Cd2HfSnO6 (R3), (0001) biaxial strain, ε = -1.5% / r2SCAN meta-GGA / volume per atom: 12.4 A^3/atom
Na2Zn2PAs (P-6m2) / r2SCAN meta-GGA / E_f: -0.54 eV/atom
Ge3Si2C (P3m1), (10-10) biaxial strain, ε = +0.5% / SG4 / near-Fermi-level density of states (DOS, window half-width ≈ 0.2 eV): 0.112 states/eV per atom / E_strained − E_unstrained: 0.512 meV per atom / ⟨σ∥⟩ (tension positive): 0.968 GPa
AlN (aluminium nitride), uniaxial ε_[0001] = +1%, ε⊥ = 0 / revTPSS / computed minimum vertical band gap: 4.073 eV; vs experiment: unstrained AlN (wurtzite, P63mc): band gap = 6.23 eV
BaCa2Zn3O3S3 (R3) / WC (remark: doubtful: it includes the strain energy of another functional's geometry) / formation energy referenced to the P3m1 phases of BaZnOS and CaZnOS: -6.585 meV per atom
CdAlPSe (R3m) / r2SCAN meta-GGA (remark: without LO-TO splitting) / highest phonon wavenumber at q = 0 (without LO–TO splitting): 404 1/cm
ZrTiGe (I4/mmm) / PBEsol+DMFT / largest persistent d-electron local moment in the paramagnet: 0.339 μB / largest unscreened (instantaneous) d-shell local moment: 1.667 μB / effective mass enhancement: 1.256
Sr3Sc2O5Se (P4/mmm) / r2SCAN meta-GGA / volume per atom: 16.6 A^3/atom
RbNaZn2P2 (P-3m1) / DFT (PBEsol) (remark: without LO-TO splitting) / highest phonon wavenumber at q = 0 (without LO–TO splitting): 332 1/cm
Hf2VS3Se3 (P3m1) / r²SCAN+rVV10 / volume per atom: 22.1 A^3/atom
Ga4AlP4As (I-4m2) / HISS+SOC / computed minimum vertical band gap: 2.308 eV
Ti2SiO (R3m) / r2SCAN meta-GGA / density: 4.762 g cm⁻³ / average nearest-neighbour interatomic distance: 2.282 Å / cell parameter a: 2.817 Å / lattice constant c: 21.29 Å / average of the 6 shortest interatomic distances from the Si site: 2.687 Å
TaGe (P-6m2) / TM / near-Fermi-level density of states (DOS, window half-width ≈ 0.2 eV): 0.419 states/eV per atom / ⟨vF⟩: 6.529 10⁵ m/s
MgY3N (Pm-3m) / DFT-LDA / E_f: -0.89 eV/atom
In2TeS4 (I4/m) / DFT (PBEsol) / bulk modulus B: 20 GPa
AuCuSb2 (Amm2) / MS-PBEl (remark: doubtful: it includes the strain energy of another functional's geometry) / E_f: -0.04 eV/atom
Ca2La2O2S3 (C2/m) / vdW-DF / harmonic mean of the directional hole effective masses: 1.069 mₑ
MgBeZn2Te4 (R3m) / DFT (PBEsol) (remark: without LO-TO splitting) / highest phonon wavenumber at q = 0 (without LO–TO splitting): 468 1/cm
CsKGaInCl6 (R3) / PBE0 / computed minimum vertical band gap: 3.738 eV
1T-niobium(IV) telluride / BEEF-vdW (remark: without LO-TO splitting) / highest phonon wavenumber at q = 0 (without LO–TO splitting): 254 1/cm; vs experiment: NbTe2 (monoclinic distorted 1T, C2/m): highest zone-centre phonon = 254.1 cm⁻¹ (Raman spectroscopy)
Ca6AgAuGa4 (I4/mmm) / HSEsol / computed E_gap: 0.00 eV
W2MoAl (Ama2) / HSE06 hybrid DFT / volume per atom: 15.1 A^3/atom
ZrZnSb2 (Amm2), using the ZrAlSb2 cell parameters / r2SCAN meta-GGA / computed E_gap: 0.00 eV
CsGeSbI6 (P312), at a pressure of 2 GPa / DFT-LDA / volume per atom: 40.0 A^3/atom
Sr2GeO4 (strontium orthogermanate) (P2_1/m) / revPBE0 / volume per atom: 16.3 A^3/atom
TiCdGa2 (P4/mmm) / MS2 / near-Fermi-level density of states (DOS, window half-width ≈ 0.2 eV): 0.361 states/eV per atom / ⟨vF⟩: 5.937 10⁵ m/s
Ba3Ca3BiSb2H3 (R32) / DFT (PBEsol) / volume per atom: 27.6 A^3/atom
Ga5AlP2As4 (R3) / SevenNet-0 (machine-learned potential) / E_f: -0.41 eV/atom
ilmenite-type zinc metasilicate, uniaxially strained by -1.5% along [1-100] / MS1 (remark: doubtful: the cell isn't fully relaxed) / volume per atom: 9.1 A^3/atom; vs experiment: unstrained ZnSiO3 (C2/c): volume = 11.05 Å³/atom (diffraction)
K2CdSiTe4 (I-42m) / BEEF-vdW (remark: without LO-TO splitting) / highest phonon wavenumber at q = 0 (without LO–TO splitting): 325 1/cm
TlGa2AlAs4 (I-42m) / r²SCAN+SOC / E_f: -0.36 eV/atom
MgO2 (Cmcm) / HSE06 hybrid DFT / computed E_gap: 4.03 eV; vs experiment: MgO2 (Pa-3): optical gap = 4.41 eV (nanostructure, UV-Vis absorption)